Relaxed structures from a DFT study of Cu on As's site in As2Te3 (C2/m)

They can include metastable forms and reference structures, such as a clean host or a free molecule. Learned potentials proposed many of the starting structures, and made any amorphous part.

A periodic cell (As19CuTe30, charge -2), relaxed in r2SCAN+rVV10 with forces of up to 0.22 eV/Å left:
50
Lattice="-0.8559 0 9.9521 7.3066 -10.0542 0.0239 7.3066 10.0542 0.0239" pbc="T T T"
Te 5.418 -5.942 0.356
Te 5.329 -1.975 0.406
Te 12.803 0.002 0.381
Te 5.326 1.986 0.404
Te 5.411 5.951 0.352
As 10.186 -4.073 1.364
As 10.191 4.076 1.371
As 10.309 0.001 1.463
As 2.837 -1.918 1.584
As 2.835 1.925 1.58
Te 7.319 -7.938 2.801
Te 7.488 -3.921 2.763
Te 7.606 0.004 2.784
Te 7.495 3.925 2.768
Te 7.32 7.94 2.802
Te 3.592 -4.011 3.426
Te 11.1 -2.04 3.396
Te 11.103 2.042 3.402
Te 3.588 4.016 3.421
Te 3.495 0.006 3.482
Cu 1.004 0.001 3.652
As 8.375 -5.985 4.222
As 8.379 5.989 4.225
As 8.623 -1.996 4.253
As 8.625 1.997 4.258
As 5.23 -1.998 5.725
As 5.231 2.005 5.721
As 5.327 -5.995 5.774
As 12.596 0.005 5.773
As 5.331 6.004 5.769
Te 10.154 -4.019 6.602
Te 2.736 -1.988 6.564
Te 2.738 1.991 6.564
Te 10.15 4.027 6.606
Te 10.152 0.005 6.663
Te 6.339 -8.026 7.224
Te 6.293 -3.955 7.246
Te 6.251 0.005 7.184
Te 6.289 3.961 7.245
Te 6.337 8.029 7.225
As 3.537 3.961 8.549
As 3.539 -3.956 8.553
As 10.96 -2.031 8.605
As 3.518 -0.001 8.617
As 10.963 2.04 8.609
Te 8.36 -6.032 9.607
Te 8.446 -1.972 9.638
Te 8.446 1.979 9.64
Te 8.362 6.034 9.615
Te 1.038 0 9.668

A periodic cell (As19CuTe30), relaxed in r2SCAN+rVV10 with forces of up to 0.13 eV/Å left:
50
Lattice="-0.8559 0 9.9521 7.3066 -10.0542 0.0239 7.3066 10.0542 0.0239" pbc="T T T"
Te 5.371 -6.006 0.303
Te 5.336 -2.027 0.305
Te 12.733 0.003 0.306
Te 5.322 2.028 0.336
Te 5.364 6.011 0.304
As 10.074 4.039 1.349
As 10.069 -4.031 1.363
As 10.169 0.004 1.421
As 2.853 -1.929 1.59
As 2.843 1.931 1.602
Te 7.609 0.006 2.711
Te 7.549 -4.014 2.804
Te 7.551 4.034 2.804
Te 7.64 -8.214 3.18
Te 3.953 -0.004 3.208
Te 7.692 8.253 3.172
Te 3.737 -4.036 3.329
Te 11.053 -2.008 3.281
Te 11.055 2.006 3.279
Te 3.722 4.045 3.336
As 8.618 -1.989 4.231
As 8.619 2.004 4.227
As 8.59 -6.002 4.361
As 8.612 6.014 4.358
Cu 1.743 0.01 4.63
As 5.157 1.988 5.642
As 5.226 -6.011 5.714
As 5.146 -1.985 5.659
As 5.219 6.013 5.718
As 12.573 0.005 5.758
Te 2.59 1.897 6.412
Te 10.054 -3.977 6.546
Te 2.593 -1.925 6.482
Te 10.057 3.978 6.537
Te 10.095 0.002 6.586
Te 6.209 -3.948 7.137
Te 6.199 0.003 7.121
Te 6.207 3.942 7.131
Te 6.263 -8.023 7.232
Te 6.267 8.028 7.227
As 3.472 -4.003 8.608
As 10.857 -1.98 8.556
As 3.487 0 8.648
As 10.866 1.988 8.566
As 3.474 4.008 8.633
Te 8.307 -1.991 9.589
Te 8.311 1.997 9.595
Te 8.293 6.047 9.647
Te 8.296 -6.051 9.665
Te 0.99 0.002 9.7

A periodic cell (As19CuTe30, charge -4), relaxed in r2SCAN+rVV10 with forces of up to 0.14 eV/Å left:
50
Lattice="-0.8559 0 9.9521 7.3066 -10.0542 0.0239 7.3066 10.0542 0.0239" pbc="T T T"
Te 5.427 -5.95 0.408
Te 5.306 2.056 0.426
Te 5.417 5.989 0.389
Te 5.291 -2.01 0.456
Te 12.781 0.015 0.456
As 10.153 -4.055 1.353
As 10.217 0.002 1.407
As 10.174 4.071 1.395
As 2.736 -1.949 1.582
As 2.782 1.952 1.59
Te 7.421 0.015 2.546
Te 7.366 -3.979 2.677
Te 7.378 3.997 2.686
Te 7.28 -7.996 2.928
Te 7.263 8.009 2.901
Te 3.517 -4.042 3.429
Te 10.882 -1.986 3.418
Te 3.526 0.015 3.423
Te 10.897 2.026 3.405
Te 3.525 4.058 3.407
Cu 1.05 0.016 3.805
As 8.374 -1.95 4.096
As 8.385 1.977 4.095
As 8.314 -5.946 4.216
As 8.303 5.98 4.222
As 5.337 -1.994 5.799
As 5.335 2.025 5.785
As 5.557 -6.004 5.917
As 12.877 0.007 5.882
As 5.502 6.042 5.88
Te 2.807 2.022 6.549
Te 10.269 -3.961 6.552
Te 2.82 -2.002 6.564
Te 10.369 0.029 6.596
Te 10.322 4.002 6.561
Te 6.36 0.031 7.196
Te 6.402 -3.89 7.304
Te 6.383 3.951 7.262
Te 6.492 8.044 7.339
Te 6.488 -8.038 7.355
As 3.52 3.994 8.5
As 3.549 -3.971 8.559
As 11.026 -1.995 8.646
As 10.982 2.033 8.606
As 3.56 0.006 8.718
Te 8.443 -1.961 9.549
Te 8.431 2.005 9.542
Te 8.328 -6.005 9.571
Te 8.347 6.032 9.59
Te 1.01 0.005 9.677

A periodic cell (As19CuTe30, charge -1, net moment 1 μB), relaxed in r2SCAN+rVV10:
50
Lattice="-0.8559 0 9.9521 7.3066 -10.0542 0.0239 7.3066 10.0542 0.0239" pbc="T T T"
Te 5.373 -5.987 0.317
Te 5.316 -2.018 0.325
Te 12.755 0.002 0.329
Te 5.311 2.026 0.328
Te 5.369 5.993 0.317
As 10.093 -4.043 1.361
As 10.217 0.002 1.436
As 10.098 4.05 1.36
As 2.824 -1.92 1.58
As 2.819 1.921 1.579
Te 7.621 0.003 2.738
Te 7.519 -3.995 2.767
Te 7.521 4.002 2.767
Te 7.578 -8.179 3.124
Te 7.586 8.189 3.125
Te 3.897 0.001 3.234
Te 11.072 -2.018 3.314
Te 11.076 2.022 3.314
Te 3.67 -4.02 3.358
Te 3.667 4.022 3.355
As 8.622 -2.009 4.224
As 8.625 2.014 4.222
As 8.509 -6.002 4.295
As 8.512 6.005 4.296
Cu 1.631 0.005 4.492
As 5.257 -6.002 5.746
As 5.186 -1.983 5.689
As 5.182 1.991 5.686
As 5.252 6.008 5.743
As 12.578 0.005 5.764
Te 10.082 -3.984 6.55
Te 2.637 -1.943 6.488
Te 2.632 1.941 6.477
Te 10.113 0.004 6.601
Te 10.087 3.991 6.551
Te 6.279 -8.029 7.233
Te 6.235 -3.935 7.187
Te 6.233 0.005 7.156
Te 6.231 3.943 7.185
Te 6.277 8.033 7.229
As 3.487 -3.994 8.591
As 10.885 -1.998 8.572
As 3.488 0.001 8.619
As 10.889 2.005 8.574
As 3.484 3.999 8.595
Te 8.308 -6.024 9.627
Te 8.347 -1.986 9.596
Te 8.35 1.993 9.599
Te 8.309 6.027 9.624
Te 0.995 -0.002 9.662

A periodic cell (As19CuTe30, charge -2), relaxed in r2SCAN+rVV10 with forces of up to 0.10 eV/Å left:
50
Lattice="-0.8559 0 9.9521 7.3066 -10.0542 0.0239 7.3066 10.0542 0.0239" pbc="T T T"
Te 5.508 -2.118 0.342
Te 5.508 2.118 0.345
Te 5.356 -6.074 0.388
Te 5.355 6.076 0.393
Te 12.639 0 0.5
As 2.96 -1.996 1.314
As 2.96 1.992 1.315
As 10.054 0 1.426
As 10.014 -4 1.497
As 10.017 4 1.494
Te 7.337 0 2.568
Te 7.461 -4.095 2.756
Te 7.462 4.095 2.757
Te 7.605 -8.043 2.911
Te 7.604 8.043 2.909
Te 3.803 -4.078 3.35
Te 3.848 -0.001 3.312
Te 10.771 -1.963 3.423
Te 10.772 1.962 3.422
Te 3.801 4.078 3.354
As 8.247 -2.005 4.142
As 8.247 2.006 4.141
As 1.386 -0.001 4.283
As 8.771 -6.27 4.546
As 8.772 6.267 4.541
As 5.012 -2.076 5.509
As 5.012 2.082 5.506
As 5.279 -6.088 5.76
As 5.277 6.085 5.759
As 12.757 -0.004 5.903
Te 2.554 -2.077 6.446
Te 2.556 2.075 6.443
Te 10.111 -3.941 6.615
Te 10.247 -0.003 6.564
Te 10.114 3.938 6.612
Te 6.21 -3.969 7.067
Te 5.777 0 7.105
Te 6.21 3.965 7.067
Te 6.349 -8.031 7.384
Te 6.352 8.023 7.383
As 3.622 -4.162 8.617
As 10.857 -1.97 8.644
As 10.856 1.968 8.642
As 3.622 4.164 8.624
Cu 4.146 0 8.983
Te 1.509 -0.002 9.44
Te 8.373 -6.015 9.638
Te 8.312 -2.004 9.56
Te 8.311 2.001 9.561
Te 8.374 6.012 9.634

A periodic cell (As19CuTe30), relaxed in r2SCAN+rVV10 with forces of up to 0.10 eV/Å left:
50
Lattice="-0.8559 0 9.9521 7.3066 -10.0542 0.0239 7.3066 10.0542 0.0239" pbc="T T T"
Te 5.501 -2.102 0.319
Te 5.493 2.108 0.316
Te 5.368 -6.067 0.406
Te 5.365 6.062 0.399
Te 12.725 -0.004 0.512
As 3.001 -2.043 1.411
As 2.989 2.051 1.406
As 10.034 -3.935 1.458
As 10.182 -0.002 1.489
As 10.035 3.927 1.456
Te 7.362 -0.007 2.582
Te 7.408 -4.028 2.711
Te 7.4 4.014 2.699
Te 7.59 -8.036 2.904
Te 7.599 8.031 2.903
Te 3.84 -0.001 3.364
Te 3.812 4.073 3.449
Te 3.831 -4.069 3.454
Te 10.788 -1.995 3.477
Te 10.785 1.996 3.486
As 8.241 -2.002 4.158
As 8.236 1.996 4.155
As 1.352 0 4.28
As 8.721 -6.266 4.548
As 8.736 6.267 4.548
As 4.972 -2.104 5.49
As 4.962 2.097 5.49
As 5.259 -6.066 5.745
As 5.256 6.067 5.742
As 12.743 -0.004 5.889
Te 2.504 -2.071 6.487
Te 2.497 2.064 6.488
Te 10.247 -0.001 6.632
Te 10.097 -3.928 6.677
Te 10.105 3.932 6.688
Te 6.184 -3.978 7.087
Te 5.755 0.003 7.11
Te 6.175 3.977 7.085
Te 6.322 -8.018 7.364
Te 6.322 8.012 7.364
As 3.597 -4.188 8.624
As 10.925 -1.971 8.641
As 10.93 1.968 8.64
As 3.589 4.187 8.611
Cu 3.999 -0.002 8.887
Te 8.37 -1.967 9.615
Te 1.547 -0.004 9.555
Te 8.373 1.974 9.616
Te 8.368 -6.01 9.68
Te 8.374 6.005 9.68

A periodic cell (As19CuTe30, atomic moments summing to 1.4 μB), relaxed in r2SCAN+rVV10:
50
Lattice="-0.8559 0 9.9521 7.3066 -10.0542 0.0239 7.3066 10.0542 0.0239" pbc="T T T"
Te 5.486 -2.053 0.343
Te 5.487 2.052 0.343
Te 5.376 -6.066 0.402
Te 5.379 6.065 0.404
Te 12.698 0.001 0.527
As 2.953 -2.035 1.407
As 10.131 0.001 1.447
As 2.957 2.037 1.411
As 10.079 -3.942 1.465
As 10.079 3.946 1.466
Te 7.327 0 2.554
Te 7.414 -4.035 2.71
Te 7.414 4.035 2.716
Te 7.594 -8.026 2.914
Te 7.591 8.025 2.911
Te 3.816 -4.077 3.413
Te 3.815 -0.004 3.374
Te 3.823 4.072 3.42
Te 10.769 -1.981 3.502
Te 10.772 1.978 3.497
As 8.222 -1.982 4.143
As 8.225 1.98 4.145
As 1.339 -0.003 4.301
As 8.743 -6.227 4.52
As 8.738 6.221 4.513
As 4.995 -2.088 5.505
As 4.992 2.087 5.496
As 5.302 -6.075 5.767
As 5.304 6.072 5.769
As 12.767 0 5.894
Te 2.53 -2.089 6.496
Te 2.529 2.081 6.495
Te 10.269 -0.001 6.618
Te 10.138 -3.941 6.672
Te 10.139 3.936 6.674
Te 6.212 -3.97 7.1
Te 5.72 -0.001 7.13
Te 6.213 3.964 7.095
Te 6.345 -8.018 7.378
Te 6.349 8.019 7.378
As 3.611 -4.168 8.608
As 10.937 -1.961 8.644
As 10.932 1.959 8.644
As 3.614 4.17 8.609
Cu 3.831 0 8.816
Te 8.377 -1.989 9.596
Te 1.383 -0.001 9.605
Te 8.373 1.982 9.595
Te 8.389 -6.004 9.676
Te 8.386 5.998 9.672

A periodic cell (As19CuTe30, charge +2), relaxed in r2SCAN+rVV10:
50
Lattice="-0.8559 0 9.9521 7.3066 -10.0542 0.0239 7.3066 10.0542 0.0239" pbc="T T T"
Te 5.256 -1.782 0.158
Te 5.334 -6.002 0.37
Te 12.781 -0.031 0.472
Te 5.472 6.133 0.456
Te 5.667 2.141 0.674
As 10.071 3.854 1.302
As 10.224 -3.92 1.44
As 2.868 -1.876 1.406
As 10.259 -0.05 1.473
As 2.969 2.177 1.522
Te 7.156 3.723 2.481
Te 7.489 -7.979 2.624
Te 7.398 -0.192 2.626
Te 7.404 -3.996 2.655
Te 7.519 8.072 2.949
Te 3.9 -4 3.418
Te 3.656 0.051 3.414
Te 10.783 1.987 3.463
Te 3.553 4.06 3.482
Te 10.914 -2.055 3.576
As 8.225 1.858 4.093
As 8.344 -6.031 4.23
As 8.375 -2.071 4.242
As 1.159 0.133 4.222
As 8.79 6.326 4.51
As 4.964 -2.251 5.305
As 5.225 -6.102 5.721
As 5.227 2.103 5.717
As 12.789 -0.023 5.842
As 5.504 6.039 5.819
Te 2.5 -2.122 6.373
Te 10.298 -0.022 6.64
Te 10.312 -4.095 6.691
Te 10.059 3.92 6.683
Te 2.81 1.913 6.793
Te 6.162 -4 7.008
Te 5.737 -0.005 7.235
Te 6.351 -8.009 7.302
Te 6.396 3.995 7.273
Te 6.441 8.036 7.371
Cu 3.498 -0.012 8.409
As 3.475 -4.17 8.506
As 10.999 -1.962 8.597
As 11.038 1.934 8.599
As 3.74 4.199 8.668
Te 8.466 -1.994 9.577
Te 1.257 0.034 9.604
Te 8.477 1.857 9.592
Te 8.493 -5.95 9.651
Te 8.321 6.004 9.657

A periodic cell (As19CuTe30, charge -1, atomic moments summing to 0.7 μB), relaxed in r2SCAN+rVV10 with forces of up to 0.11 eV/Å left:
50
Lattice="-0.8559 0 9.9521 7.3066 -10.0542 0.0239 7.3066 10.0542 0.0239" pbc="T T T"
Te 5.507 -2.133 0.314
Te 5.501 2.129 0.316
Te 5.37 -6.069 0.378
Te 5.364 6.064 0.379
Te 12.67 -0.001 0.505
As 2.995 -2.025 1.36
As 10.097 -0.005 1.421
As 2.99 2.019 1.361
As 10.048 -3.977 1.469
As 10.057 3.967 1.463
Te 7.322 -0.005 2.536
Te 7.439 -4.078 2.729
Te 7.438 4.075 2.722
Te 7.609 -8.044 2.912
Te 7.611 8.034 2.911
Te 3.85 -0.005 3.332
Te 3.831 -4.085 3.385
Te 10.78 -1.978 3.435
Te 10.778 1.972 3.437
Te 3.823 4.083 3.386
As 8.238 -1.996 4.125
As 8.234 1.992 4.12
As 1.378 -0.005 4.291
As 8.752 -6.259 4.537
As 8.756 6.247 4.528
As 4.994 -2.085 5.5
As 4.989 2.081 5.495
As 5.276 -6.073 5.747
As 5.273 6.074 5.749
As 12.736 -0.008 5.896
Te 2.528 -2.082 6.466
Te 2.526 2.074 6.461
Te 10.102 -3.93 6.632
Te 10.23 -0.003 6.595
Te 10.109 3.925 6.632
Te 6.2 -3.973 7.085
Te 5.798 -0.002 7.095
Te 6.191 3.967 7.08
Te 6.341 -8.028 7.367
Te 6.344 8.019 7.372
As 3.59 -4.182 8.581
As 10.887 -1.971 8.645
As 10.892 1.966 8.641
As 3.584 4.179 8.583
Cu 4.099 -0.003 8.944
Te 1.565 -0.005 9.512
Te 8.332 -1.998 9.576
Te 8.337 1.996 9.576
Te 8.368 -6.022 9.655
Te 8.373 6.013 9.653

A periodic cell (As19CuTe30, charge +1, atomic moments summing to 0.7 μB), relaxed in r2SCAN+rVV10:
50
Lattice="-0.8559 0 9.9521 7.3066 -10.0542 0.0239 7.3066 10.0542 0.0239" pbc="T T T"
Te 5.332 -1.864 0.184
Te 5.364 -5.997 0.333
Te 5.458 6.097 0.43
Te 12.74 -0.013 0.463
Te 5.576 2.085 0.474
As 10.196 -3.934 1.409
As 2.901 -1.951 1.413
As 10.206 -0.023 1.446
As 3.013 2.114 1.45
As 10.059 3.925 1.367
Te 7.392 -0.046 2.619
Te 7.554 -8.017 2.728
Te 7.417 -4.029 2.656
Te 7.426 3.978 2.735
Te 7.561 8.047 2.943
Te 3.855 -4.068 3.419
Te 3.742 0.019 3.401
Te 10.891 1.98 3.423
Te 3.691 4.056 3.433
Te 10.852 -2.036 3.522
As 8.323 -2.018 4.178
As 8.351 1.975 4.155
As 8.498 -6.056 4.256
As 1.253 0.056 4.273
As 8.743 6.205 4.498
As 4.876 -2.187 5.339
As 5.211 -6.09 5.712
As 5.167 2.075 5.661
As 12.697 -0.004 5.827
As 5.394 6.019 5.809
Te 2.441 -2.119 6.417
Te 10.228 -0.027 6.633
Te 10.22 -4.066 6.668
Te 10.044 3.927 6.662
Te 2.779 1.893 6.791
Te 6.125 -3.972 7.015
Te 5.745 -0.032 7.174
Te 6.345 3.966 7.233
Te 6.308 -8.016 7.29
Te 6.36 8.035 7.337
As 3.511 -4.142 8.516
As 10.967 -1.993 8.585
Cu 3.639 0.112 8.579
As 10.979 1.961 8.616
As 3.745 4.106 8.674
Te 8.479 -6.014 9.644
Te 8.41 -2.016 9.584
Te 1.303 0.002 9.618
Te 8.41 1.927 9.618
Te 8.329 6.014 9.68

A periodic cell (As19CuTe30, charge +1, atomic moments summing to 0.7 μB), relaxed in r2SCAN+rVV10:
50
Lattice="-0.8559 0 9.9521 7.3066 -10.0542 0.0239 7.3066 10.0542 0.0239" pbc="T T T"
Te 5.485 -2.027 0.314
Te 5.56 2.035 0.437
Te 5.376 6.109 0.42
Te 5.316 -6.077 0.455
Te 12.736 -0.005 0.57
As 10.016 3.846 1.347
As 10.087 -3.927 1.464
As 3.011 -1.996 1.462
As 10.186 -0.028 1.503
As 2.961 2.088 1.482
Te 7.095 3.723 2.344
Te 7.304 -0.159 2.521
Te 7.41 -4.052 2.706
Te 7.576 -7.995 2.855
Te 7.63 8.039 2.966
Te 3.791 0.018 3.396
Te 3.893 -4.024 3.479
Te 10.789 -1.993 3.519
Te 10.61 2.016 3.539
Te 3.74 4.113 3.476
As 8.047 1.9 4.041
As 8.234 -2.022 4.177
As 1.3 0.078 4.301
As 8.643 -6.183 4.506
As 8.818 6.314 4.601
As 5.021 -2.158 5.419
As 4.988 2.125 5.531
As 5.346 -6.096 5.803
As 5.397 6.111 5.801
As 12.877 0.009 5.928
Te 2.546 -2.059 6.459
Te 2.512 2.111 6.505
Te 10.344 0.016 6.597
Te 10.201 -3.925 6.704
Te 10.165 3.926 6.689
Te 6.226 -3.973 7.085
Te 5.693 0.027 7.137
Te 6.239 3.988 7.113
Te 6.419 -8.011 7.43
Te 6.426 8.025 7.435
As 3.57 -4.199 8.596
As 10.944 -1.915 8.635
Cu 3.701 -0.069 8.639
As 11.012 1.92 8.642
As 3.601 4.256 8.608
Te 8.437 1.909 9.55
Te 8.402 -1.949 9.589
Te 8.369 6.006 9.648
Te 8.394 -5.972 9.692
Te 1.419 0.044 9.664

A periodic cell (As19CuTe30, charge +2), relaxed in HSE06:
50
Lattice="-0.8559 0 9.9521 7.3066 -10.0542 0.0239 7.3066 10.0542 0.0239" pbc="T T T"
Te 5.249 -1.758 0.101
Te 5.276 -6.031 0.368
Te 12.744 -0.027 0.475
Te 5.432 6.125 0.462
Te 5.671 2.185 0.711
As 10.041 3.809 1.289
As 10.213 -3.93 1.429
As 2.905 -1.817 1.376
As 10.242 -0.067 1.491
As 3.016 2.204 1.548
Te 7.147 3.695 2.499
Te 7.524 -7.987 2.622
Te 7.397 -0.203 2.574
Te 7.394 -4.009 2.66
Te 7.559 8.113 2.955
Te 3.683 0.051 3.391
Te 3.905 -4.019 3.459
Te 10.737 1.976 3.462
Te 3.543 4.069 3.486
Te 10.877 -2.055 3.557
As 8.201 1.817 4.069
As 8.34 -6.03 4.213
As 8.352 -2.064 4.202
As 1.21 0.158 4.21
As 8.784 6.348 4.503
As 4.974 -2.341 5.277
As 5.212 -6.16 5.725
As 5.264 2.157 5.745
As 12.819 -0.03 5.871
As 5.514 6.074 5.856
Te 2.532 -2.147 6.341
Te 10.327 -0.032 6.635
Te 10.322 -4.079 6.694
Te 10.058 3.892 6.686
Te 2.852 1.933 6.769
Te 6.151 -4.063 6.969
Te 6.337 -8.026 7.322
Te 5.726 0.084 7.272
Te 6.391 4.048 7.3
Te 6.465 8.049 7.389
Cu 3.495 0.046 8.416
As 3.444 -4.225 8.507
As 11 -1.941 8.622
As 11.001 1.904 8.589
As 3.717 4.235 8.659
Te 8.491 -1.993 9.594
Te 1.264 0.051 9.617
Te 8.463 1.835 9.594
Te 8.511 -5.959 9.667
Te 8.336 5.984 9.664

A periodic cell (As19CuTe30, charge +1, net moment 1 μB), relaxed in HSE06:
50
Lattice="-0.8559 0 9.9521 7.3066 -10.0542 0.0239 7.3066 10.0542 0.0239" pbc="T T T"
Te 5.305 -1.836 0.117
Te 5.284 -6.03 0.369
Te 12.72 -0.023 0.468
Te 5.442 6.117 0.456
Te 5.595 2.16 0.554
As 9.973 3.837 1.317
As 10.212 -3.95 1.41
As 2.936 -1.861 1.382
As 10.229 -0.065 1.491
As 3.059 2.175 1.491
Te 7.389 -0.113 2.566
Te 7.333 3.891 2.605
Te 7.56 -8.004 2.674
Te 7.407 -4.019 2.655
Te 7.584 8.127 2.928
Te 3.751 0.046 3.378
Te 10.767 1.973 3.438
Te 3.617 4.074 3.448
Te 3.831 -4.069 3.478
Te 10.838 -2.025 3.529
As 8.238 1.927 4.078
As 8.421 -6.029 4.21
As 8.315 -2.022 4.166
As 1.282 0.126 4.236
As 8.714 6.304 4.497
As 4.899 -2.332 5.276
As 5.181 -6.158 5.723
As 5.272 2.138 5.743
As 12.762 -0.016 5.857
As 5.463 6.044 5.855
Te 2.49 -2.13 6.358
Te 10.288 -0.026 6.64
Te 10.294 -4.066 6.676
Te 10.039 3.892 6.692
Te 2.879 1.91 6.793
Te 6.118 -4.049 6.96
Te 6.303 -8.026 7.314
Te 5.757 0.054 7.25
Te 6.383 4.027 7.308
Te 6.417 8.053 7.36
As 3.47 -4.228 8.544
Cu 3.582 0.082 8.514
As 10.959 -1.978 8.588
As 10.956 1.923 8.62
As 3.769 4.147 8.715
Te 8.461 -2.022 9.589
Te 1.296 0.021 9.622
Te 8.408 1.86 9.601
Te 8.526 -5.988 9.661
Te 8.332 6.004 9.69

A periodic cell (As19CuTe30), relaxed in HSE06:
50
Lattice="-0.8559 0 9.9521 7.3066 -10.0542 0.0239 7.3066 10.0542 0.0239" pbc="T T T"
Te 5.497 -2.143 0.335
Te 5.487 2.145 0.333
Te 5.355 -6.066 0.391
Te 5.351 6.06 0.383
Te 12.694 -0.004 0.503
As 3.025 -2.042 1.419
As 3.01 2.055 1.416
As 10.043 -3.937 1.461
As 10.197 -0.002 1.495
As 10.045 3.929 1.455
Te 7.369 -0.01 2.548
Te 7.435 -4.017 2.689
Te 7.42 3.994 2.668
Te 7.622 -8.039 2.894
Te 7.631 8.037 2.897
Te 3.823 0.001 3.368
Te 3.825 -4.072 3.457
Te 10.771 -1.995 3.475
Te 10.766 1.996 3.482
Te 3.805 4.079 3.45
As 8.242 -1.991 4.124
As 8.235 1.983 4.116
As 1.357 0.003 4.267
As 8.741 -6.275 4.534
As 8.756 6.279 4.534
As 4.964 -2.112 5.502
As 4.955 2.103 5.504
As 5.243 -6.062 5.759
As 5.239 6.062 5.756
As 12.73 -0.002 5.89
Te 2.51 -2.104 6.453
Te 2.504 2.098 6.452
Te 10.259 0 6.642
Te 10.106 -3.932 6.694
Te 10.114 3.934 6.702
Te 6.164 -3.974 7.088
Te 5.722 0.003 7.101
Te 6.154 3.973 7.088
Te 6.309 -8.011 7.34
Te 6.309 8.006 7.338
As 3.586 -4.198 8.639
As 10.911 -1.969 8.643
As 10.917 1.966 8.643
As 3.576 4.196 8.626
Cu 3.978 -0.005 8.9
Te 8.394 -1.976 9.649
Te 1.538 -0.001 9.611
Te 8.398 1.983 9.648
Te 8.385 -6.011 9.707
Te 8.393 6.01 9.707

A periodic cell (As19CuTe30, charge -1, net moment 1 μB), relaxed in HSE06:
50
Lattice="-0.8559 0 9.9521 7.3066 -10.0542 0.0239 7.3066 10.0542 0.0239" pbc="T T T"
Te 5.489 -2.144 0.314
Te 5.481 2.14 0.314
Te 5.354 -6.088 0.374
Te 5.351 6.082 0.374
Te 12.647 -0.003 0.49
As 3.008 -2.025 1.363
As 10.123 -0.003 1.437
As 3.001 2.02 1.364
As 10.033 -3.961 1.481
As 10.038 3.953 1.476
Te 7.34 -0.004 2.516
Te 7.473 -4.074 2.711
Te 7.47 4.067 2.705
Te 7.638 -8.043 2.902
Te 7.642 8.034 2.901
Te 3.845 -0.004 3.331
Te 3.813 -4.089 3.391
Te 10.753 -1.97 3.438
Te 10.755 1.966 3.438
Te 3.806 4.086 3.39
As 8.23 -1.987 4.093
As 8.23 1.982 4.088
As 1.388 -0.004 4.258
As 8.776 -6.276 4.535
As 8.781 6.267 4.532
As 4.993 -2.085 5.515
As 4.988 2.081 5.513
As 5.251 -6.065 5.752
As 5.246 6.06 5.753
As 12.734 -0.005 5.885
Te 2.54 -2.086 6.451
Te 2.538 2.077 6.45
Te 10.253 -0.003 6.596
Te 10.109 -3.932 6.655
Te 10.117 3.928 6.656
Te 6.181 -3.974 7.081
Te 5.763 -0.001 7.092
Te 6.174 3.969 7.08
Te 6.329 -8.017 7.329
Te 6.329 8.008 7.329
As 3.602 -4.198 8.63
As 10.888 -1.974 8.628
As 10.892 1.967 8.626
As 3.596 4.194 8.632
Cu 4.034 -0.005 8.928
Te 8.374 -1.996 9.592
Te 1.532 -0.005 9.551
Te 8.377 1.994 9.59
Te 8.397 -6.019 9.681
Te 8.403 6.012 9.677

A periodic cell (As19CuTe30, charge -2), relaxed in HSE06:
50
Lattice="-0.8559 0 9.9521 7.3066 -10.0542 0.0239 7.3066 10.0542 0.0239" pbc="T T T"
Te 5.346 -6.083 0.375
Te 5.497 -2.165 0.355
Te 5.496 2.165 0.358
Te 5.346 6.086 0.38
Te 12.606 0 0.5
As 2.98 -1.982 1.304
As 2.979 1.978 1.305
As 10.075 0.001 1.412
As 10.026 -4.008 1.504
As 10.028 4.007 1.5
Te 7.335 0 2.534
Te 7.497 -4.087 2.73
Te 7.497 4.087 2.731
Te 7.626 -8.041 2.906
Te 7.627 8.038 2.904
Te 3.794 -4.086 3.345
Te 3.839 -0.002 3.294
Te 3.793 4.086 3.347
Te 10.754 -1.96 3.407
Te 10.756 1.959 3.405
As 8.25 -1.991 4.104
As 8.252 1.992 4.103
As 1.394 -0.001 4.256
As 8.79 -6.27 4.53
As 8.791 6.267 4.529
As 5.015 -2.086 5.52
As 5.014 2.09 5.517
As 5.271 -6.079 5.776
As 5.267 6.074 5.776
As 12.754 -0.003 5.909
Te 2.569 -2.095 6.421
Te 2.569 2.093 6.421
Te 10.128 -3.935 6.631
Te 10.265 -0.002 6.576
Te 10.131 3.931 6.629
Te 6.193 -3.967 7.096
Te 5.72 0.002 7.093
Te 6.191 3.963 7.095
Te 6.335 -8.015 7.362
Te 6.337 8.009 7.361
As 10.842 -1.977 8.645
As 10.842 1.974 8.644
As 3.617 -4.17 8.652
As 3.617 4.171 8.659
Cu 4.093 0 9.024
Te 1.465 -0.002 9.486
Te 8.333 -2.013 9.583
Te 8.333 2.011 9.581
Te 8.392 -6.024 9.663
Te 8.393 6.021 9.66

A periodic cell (As19CuTe30, net moment 2 μB), relaxed in HSE06:
50
Lattice="-0.8559 0 9.9521 7.3066 -10.0542 0.0239 7.3066 10.0542 0.0239" pbc="T T T"
Te 5.361 -6.087 0.424
Te 5.506 -2.07 0.371
Te 5.508 2.068 0.372
Te 5.364 6.085 0.425
Te 12.699 0.001 0.537
As 2.994 -2.03 1.415
As 2.999 2.032 1.419
As 10.064 -3.924 1.476
As 10.183 0.003 1.477
As 10.064 3.931 1.479
Te 7.339 0.002 2.526
Te 7.384 -3.962 2.605
Te 7.384 3.966 2.614
Te 7.639 -8.038 2.899
Te 7.635 8.035 2.897
Te 3.806 -4.087 3.426
Te 3.811 -0.004 3.378
Te 3.811 4.08 3.433
Te 10.727 -1.986 3.515
Te 10.731 1.982 3.511
As 8.185 -1.97 4.101
As 8.189 1.971 4.103
As 1.347 -0.003 4.278
As 8.763 -6.272 4.53
As 8.76 6.264 4.524
As 4.981 -2.109 5.491
As 4.977 2.108 5.481
As 5.272 -6.064 5.78
As 5.273 6.061 5.781
As 12.782 -0.002 5.896
Te 2.509 -2.125 6.431
Te 2.508 2.117 6.43
Te 10.303 -0.003 6.636
Te 10.143 -3.947 6.73
Te 10.143 3.943 6.73
Te 6.187 -3.963 7.082
Te 5.65 -0.002 7.103
Te 6.188 3.957 7.075
Te 6.352 -8.008 7.347
Te 6.356 8.007 7.348
As 10.938 -1.955 8.648
As 10.933 1.954 8.646
As 3.618 -4.21 8.669
As 3.62 4.209 8.669
Cu 3.783 0 8.768
Te 8.424 -1.969 9.62
Te 1.407 0 9.647
Te 8.421 1.962 9.62
Te 8.421 -6.006 9.711
Te 8.417 6 9.707
